DFT results

PBE0 gives orthorhombic ordered Al0.5In0.5P (Pmn21) a theoretical lowest direct bandgap of 2.956 eV. Experiment gives Al0.5In0.5P (alloy, F-43m) a smallest direct gap of 2.69 eV (film, 5 K).

SOGGA gives cubic Ba2 Li1 Nb1 O6 (Fm-3m) an atomic volume of 13 A^3/atom.

LAK predicts that monoclinic Mg1 O8 Sn1 Sr1 Ti2 (Cm) (remark: doubtful) has an electron effective mass m* of 2.17 mₑ.

DFT (PBEsol) gives BiAuTe2 (R-3m) an enthalpy of formation of 0.0 eV/atom.

DFT (LDA) predicts that cubic ordered Si0.75Ge0.25C (P-43m) has an excess enthalpy over a mechanical mixture of F-43m SiC and F-43m GeC of 4.774 meV/atom.

PET-OMAD-S (machine-learned potential) predicts that tetragonal Ga1 Sb3 Ti2 (P-4m2) has a Voigt–Reuss–Hill shear modulus of 65.09 GPa, a Hill-averaged Young's modulus of 159.5 GPa, an elastic stiffness coefficient c11 of 154.6 GPa, an elastic stiffness coefficient c12 of 77.30 GPa, an elastic stiffness coefficient c13 of 54.58 GPa and an elastic stiffness coefficient c33 of 189.0 GPa.

evGW@r2SCAN gives Si7Ge9 (P3m1) (+0.8% uniaxial strain along [0001]) a theoretical lowest direct bandgap of 1.123 eV.

DFT (r2SCAN) gives orthorhombic Ir1 V5 (Cmmm) an enthalpy of formation of -0.4 eV/atom.

SOGGA gives rhombohedral ordered Cd0.8Hg0.2S0.2Se0.8 (R3m) ((0001) plane strained biaxially by -0.8%) an elastic strain energy of 1.125 meV/atom and an average in-plane stress (σxx + σyy)/2 (tensile > 0) of -0.700 GPa.

DFT (PBEsol) gives orthorhombic Al3 Pt1 (Cmcm) an elastic Debye temperature θD of 340.3 K.

DFT (r2SCAN) predicts that tetragonal In1 Si2 Ti3 (P4/mmm) (lattice fixed to that of Ti3InAl2) has an average nearest-neighbour interatomic distance of 2.777 angstrom and an average distance from the Si site to its 12 nearest neighbors of 2.809 angstrom.

DFT (PBEsol) gives CdAs2 (P43212) an atomic volume of 27 A^3/atom.

PET-MAD-S 1.6 (machine-learned potential) gives trigonal Hg3 S4 Se2 Zn3 (P3m1) a bulk modulus of 59 GPa.

SevenNet-l3i5 (machine-learned potential) gives Ni2AgCuIn2 (P3m1) (-3% biaxial strain in the (11-20) plane) an elastic strain energy of 11.31 meV/atom and an average in-plane stress (σxx + σyy)/2 (tensile > 0) of -4.109 GPa.

MACE-MPA-0 (machine-learned potential) predicts that monoclinic Cd2 Hg1 Se3 (Cc) has a min. optical phonon freq. at Γ (imag. as negative) of 25.55 cm^-1.

DFT (r2SCAN) predicts that La2AuAl7 (P-4m2) has an enthalpy of formation of -0.5 eV/atom.

DFT (r2SCAN) predicts that MnIr2 (Cmmm) has a unit-cell edge length a of 3.830 angstrom, a lattice parameter b of 11.62 angstrom, a lattice parameter c of 3.749 angstrom, a density of 17.50 g/cc, an average nearest-neighbour interatomic distance of 2.661 angstrom and a distance from iridium to the closest atom in its first coordination shell of 2.644 angstrom.

hybrid DFT (HSE06) gives orthorhombic As2 Te5 (Fdd2) (remark: doubtful: it includes the strain energy of another functional's geometry) an enthalpy of formation of 0.1 eV/atom.

PET-OMAD-S (machine-learned potential) predicts that trigonal Hg1 P1 Sb1 (P3m1) (remark: without LO-TO splitting) has a top zone-centre optical mode of 254 cm^-1.

optB88-vdW predicts that cubic As1 Au1 Sr2 (Fm-3m) has an enthalpy of formation of -1.1 eV/atom.

HISS gives β1-trinickel silicide a min. optical phonon freq. at Γ (imag. as negative) of 205.1 cm^-1.

PET-OMAD-S (machine-learned potential) predicts that orthorhombic Cd2 S2 Se2 Ti1 (Fmm2) has a Voigt–Reuss–Hill shear modulus of 10.67 GPa, a Hill-averaged Young's modulus of 27.74 GPa, a Poisson's ratio (Voigt–Reuss–Hill average) of 0.300, a longitudinal sound velocity vl (polycrystalline) of 2.895 km/s, a polycrystalline transverse sound velocity of 1.546 km/s and an elastic Debye temperature θD of 172.9 K.

MACE-MPA-0 (machine-learned potential) predicts that Ba2CuIrGe6 (Amm2) has a Voigt–Reuss–Hill shear modulus of 30.32 GPa, a Hill-averaged Young's modulus of 78.21 GPa, a Poisson's ratio (Voigt–Reuss–Hill average) of 0.289, a longitudinal sound velocity vl (polycrystalline) of 3.749 km/s, a polycrystalline transverse sound velocity of 2.041 km/s and an elastic Debye temperature θD of 241.8 K.

r2SCAN+SOC predicts that BaZnTiSe4 (P4/nbm) has a theoretical band gap Eg of 2.0 eV.

r2SCAN+SOC gives rhombohedral Al3 La1 Pt4 (R-3m) ((11-20) plane strained biaxially by +1.5%) a density of states within about 0.2 eV of the Fermi energy of 0.255 states/eV per atom.

PET-MAD-S 1.6 (machine-learned potential) gives cubic Ge1 Ru2 (Fm-3m) an atomic volume of 16 A^3/atom.

DFT (LDA) predicts that orthorhombic B1 Pd1 (Cmcm) has an atomic volume of 10 A^3/atom.

DFT (PBEsol) predicts that tetragonal Pd1 Rh1 Ti4 (P4/mmm) has a bulk modulus of 165 GPa.

MACE-MPA-0 (machine-learned potential) predicts that tetragonal Pt2 Y3 Zn1 (P4/mmm) (remark: without LO-TO splitting) has a top zone-centre optical mode of 154 cm^-1.

HSE03 gives orthorhombic O4 P4 Se3 (Amm2) (remark: doubtful: it relaxed to a cell whose proportions differ from the given one's by over 8%) a density of states within about 0.4 eV of the Fermi energy of 0.203 states/eV per atom.

DFT (PBEsol) predicts that NaAg2TlCl6 (R3) has an elastic stiffness coefficient c33 of 39.38 GPa, an elastic stiffness coefficient c44 of 6.52 GPa, a Poisson's ratio (Voigt–Reuss–Hill average) of 0.408, a longitudinal sound velocity vl (polycrystalline) of 3.094 km/s, a polycrystalline transverse sound velocity of 1.217 km/s and an elastic Debye temperature θD of 141.8 K.

PET-MAD-S 1.6 (machine-learned potential) gives monoclinic As1 Ga5 N2 Sb2 (Cm) a bulk modulus of 78 GPa.